crystal	symmetry	case	measured	method	result
Lu₂FeGe₃	P6₃/mmc, No. 194	-	-	DFT-PBE	length of lattice vector a 8.294 Å; lattice parameter c 7.584 Å
BiNbO4	I-4m2	at 5 GPa	BiNbO4 (phase not stated) at ambient pressure: density 7.297 g/cm³ (from XRD lattice parameters)	DFT-PBE	length of lattice vector a 3.965 Å; lattice parameter c 11.88 Å; mass density 6.507 g/cm³; mean distance to the closest neighbouring atom 2.032 Å; shortest O nearest-neighbour distance 1.994 Å; longest center-to-vertex distance in the O coordination polyhedron 2.210 Å
defect chalcopyrite mercury indium selenide	-	(001) in-plane biaxial strain of -0.75%	unstrained HgIn2Se4 (defect chalcopyrite, I-4): a = 5.764, c = 11.8 Å (298 K), density 6.3 g/cm³	DFT-PBE	length of lattice vector a 5.973 Å; lattice parameter c 11.90 Å; mass density 5.837 g/cm³; mean distance to the closest neighbouring atom 2.650 Å; shortest In nearest-neighbour distance 2.638 Å; longest center-to-vertex distance in the In coordination polyhedron 2.644 Å
W2MoSi6	C222	+3% uniaxial strain along [100]	-	DFT-PBEsol	length of lattice vector a 4.713 Å; b 7.917 Å; lattice parameter c 6.536 Å; mass density 8.608 g/cm³; mean distance to the closest neighbouring atom 2.549 Å; shortest Mo nearest-neighbour distance 2.564 Å
sodium chromium disulfide (NaCrS₂)	P3̄m1, No. 164	-	NaCrS2 (caswellsilverite, R-3m): density 3.3 g/cm³ (calculated from cell, X-ray)	DFT-PBEsol	length of lattice vector a 3.520 Å; lattice parameter c 6.521 Å; mass density 3.301 g/cm³; mean distance to the closest neighbouring atom 2.510 Å
NbTi₃Si₃Ge	Pm, No. 6	-	-	DFT-PBEsol	length of lattice vector a 4.402 Å; b 3.581 Å; lattice parameter c 7.530 Å; mass density 5.503 g/cm³; mean distance to the closest neighbouring atom 2.577 Å; cell angle beta (conventional cell) 90.79 deg
AlCdInO₄	R3m, No. 160	P = 7.5 GPa	-	DFT-r2SCAN	length of lattice vector a 3.263 Å; lattice parameter c 26.72 Å; mass density 6.435 g/cm³; mean distance to the closest neighbouring atom 1.967 Å
boron nitride (BN)	-	free-standing 2D crystal	-	DFT-PBEsol	length of lattice vector a 2.504 Å; mean distance to the closest neighbouring atom 1.445 Å; geometric thickness (center to center of the outermost atoms) 0.000 Å
ordered Si₀.₅Ge₀.₅	Pm, No. 6	(001) in-plane biaxial strain of +2%	-	DFT-PBE	length of lattice vector a 6.992 Å; b 4.042 Å; lattice parameter c 12.91 Å; mass density 3.666 g/cm³; mean distance to the closest neighbouring atom 2.428 Å; shortest Si nearest-neighbour distance 2.373 Å
CsNaMnO₃	Cmcm, No. 63	-	-	PBE+U	length of lattice vector a 6.011 Å; b 11.22 Å; lattice parameter c 5.634 Å
Fe₂CoNi	P4/mmm, No. 123	-	-	DFT-PBEsol	length of lattice vector a 2.480 Å; lattice parameter c 21.03 Å; mass density 8.828 g/cm³; mean distance to the closest neighbouring atom 2.475 Å
HfMoCN	P3m1, No. 156	(0001) in-plane biaxial strain of +3%	-	DFT-PBEsol	length of lattice vector a 3.086 Å; lattice parameter c 5.415 Å; mass density 11.17 g/cm³; mean distance to the closest neighbouring atom 2.211 Å; shortest Mo nearest-neighbour distance 2.173 Å; longest center-to-vertex distance in the Mo coordination polyhedron 2.218 Å
β-silicon nitride	-	(0001) in-plane biaxial strain of -1%	unstrained Si3N4 (P63/m): a = 7.602, c = 2.906 Å (150 K, diffraction); unstrained Si3N4 (β, P63/m): density 3.2 g/cm³ (whisker)	DFT-PBEsol	length of lattice vector a 7.551 Å; lattice parameter c 2.924 Å; mass density 3.227 g/cm³; mean distance to the closest neighbouring atom 1.725 Å; shortest Si nearest-neighbour distance 1.721 Å; longest center-to-vertex distance in the Si coordination polyhedron 1.736 Å
Ba₂MnCdO₄	P4/mmm, No. 123	(001) in-plane biaxial strain of -2.4%	-	DFT-PBEsol	length of lattice vector a 3.760 Å; lattice parameter c 9.372 Å; mass density 6.342 g/cm³; mean distance to the closest neighbouring atom 2.199 Å; shortest O nearest-neighbour distance 1.880 Å; longest center-to-vertex distance in the O coordination polyhedron 1.952 Å
CuBiSCl₂	Cmcm, No. 63	-	a = 3.978, b = 12.763, c = 8.604 Å (orthorhombic Cmcm, precession-assisted 3D electron diffraction, on the paper's own axes)	r²SCAN+D3(BJ)	length of lattice vector a 4.010 Å; b 12.55 Å; lattice parameter c 8.473 Å; mass density 5.846 g/cm³; mean distance to the closest neighbouring atom 2.543 Å
VNbCN	P4/mmm, No. 123	(001) in-plane biaxial strain of +1.2%	-	DFT-PBEsol	length of lattice vector a 3.043 Å; lattice parameter c 4.301 Å; mass density 7.085 g/cm³; mean distance to the closest neighbouring atom 2.150 Å; shortest V nearest-neighbour distance 2.150 Å; longest center-to-vertex distance in the V coordination polyhedron 2.151 Å